Computed values

crystal	space group	system	method	remark	result	experiment
Sb2S3	-	sheet, +1.2% uniaxial strain along a shortest lattice vector	GGA-PBEsol	-	E_strained − E_unstrained 0.817 meV per atom; σ2D (uniaxial, tensile positive) 0.861 N/m	-
Al3P2As	#44	-	GGA-PBEsol	-	ΔEf -0.52 eV/atom	-
HfZn3	#221	-	RPBE	-	calculated electronic band gap 0.00 eV	-
Ru3Co	#187	-	GGA-PBEsol	doubtful	DOS near EF (about ±0.2 eV) 1.199 states/eV per atom; Fermi-surface average of vF 3.618 10⁵ m/s; spin polarization around the Fermi energy -10.77 %	-
ordered In0.25Ga0.75Te	#156	-	optB88-vdW	-	calculated direct band gap 0.219 eV	-
Sn2C5Si	#160	-	SCAN	-	DOS near EF (about ±0.2 eV) 0.058 states/eV per atom	-
MnRuGa2	#123	-	GGA-PBE	-	net magnetization 0.64 μB per atom	-
WO3	Pm-3m	-	AM05	without LO-TO splitting	highest optical phonon frequency at Γ 574 cm-1	-
MoSSe	#187	under biaxial strain of -0.75% in the (0001) plane	GW (G₀W₀@PBE)	-	calculated electronic band gap 1.18 eV	MoSSe (Janus 1H monolayer, P3m1): optical gap 1.75 eV (monolayer, 77 K, photoluminescence)
ordered W0.5Mo0.5	#67	under biaxial strain of +1% in the (010) plane	MACE-MPA-0 (machine-learned potential)	-	frequency of the lowest Γ-point optical mode (negative values denote imaginary frequencies) 95.53 cm-1	-
CaPbF4	#166	-	WC	-	elastic Debye temperature θD 292.3 K	-
gallium phosphide	#216	in the GaAs lattice	PBE+D3(BJ)	-	compression modulus 44 GPa	unstrained GaP (zincblende, F-43m): bulk modulus 88.7 GPa
fcc copper	-	-	revPBE	-	compression modulus 127 GPa	bulk modulus 140 GPa (fcc)
PF4Br	#129	-	GLLB-SC	-	calculated electronic band gap 5.40 eV	-
NbOTe	-	nanosheet	PW91	-	DOS near EF (about ±0.2 eV) 1.061 states/eV per atom	-
Ga3Al3NAs5	#25	under biaxial strain of -0.8% in the (001) plane	optB88-vdW	-	directional harmonic mean hole mass ⟨1/mh*⟩⁻¹ 0.138 mₑ	-